Calculated properties

formula & space group & system & functional & remark & volume [Å³ per atom] & experiment \\
\hline
triclinic Ba$_{4}$SnGe$_{3}$O$_{12}$ & P1 & -2% (001) biaxial strain & PBEsol & - & 17 & - \\
monoclinic MnV$_{5}$B$_{8}$ & C2 & - & PBEsol & - & 8 & - \\
rhombohedral C$_{4}$F$_{6}$ & R$\bar{3}$m & +1% (0001) biaxial strain & r²SCAN+D3(BJ) & - & 14 & - \\
monoclinic C$_{6}$H$_{6}$N$_{2}$O$_{4}$Se & Cc & - & rVV10 & - & 11 & - \\
monoclinic Mg$_{2}$PbZnTe$_{4}$ & Pm & - & PET-OMAD-S (machine-learned potential) & - & 33 & - \\
trigonal MoW$_{2}$S$_{4}$Se$_{2}$ & P$\bar{3}$m1 & - & rev-vdW-DF2 & - & 19 & - \\
orthorhombic Ca$_{2}$PtSn & Cmc2$_{1}$ & - & MACE-MPA-0 (machine-learned potential) & - & 25 & - \\
orthorhombic Ga$_{3}$P$_{2}$As & Immm & - & r²SCAN & - & 17 & - \\
HfPt6Al & Amm2 & - & MACE-MPA-0 (machine-learned potential) & - & 16 & - \\
rhombohedral TiW$_{2}$Mo$_{4}$Al & R3m & - & PET-OMat-S (machine-learned potential) & - & 16 & - \\
tetragonal Mg$_{2}$Zr$_{2}$Mn & I4/mmm & -3% [110] uniaxial strain & CHGNet 0.3.0 (machine-learned potential) & - & 20 & - \\
KGaTe2 & Cccm & - & PET-MAD-S 1.6 (machine-learned potential) & - & 36 & - \\
monoclinic Sb$_{2}$AsTe & C2/m & - & CHGNet 0.3.0 (machine-learned potential) & doubtful: it relaxed to a cell whose proportions differ from the given one's by over 8% & 29 & - \\
tetragonal CdH$_{2}$ & P4$_{2}$/mnm & - & r²SCAN & - & 12 & - \\
Pt4Ag3Sn & I4/mmm & -2.4% biaxial strain in the (110) plane & SG4 & - & 16 & - \\
monoclinic C$_{2}$H$_{6}$N$_{4}$O$_{2}$ & P2$_{1}$/c & - & r²SCAN+rVV10 & - & 8 & volume 8.43 Å³/atom (296 K, diffraction) \\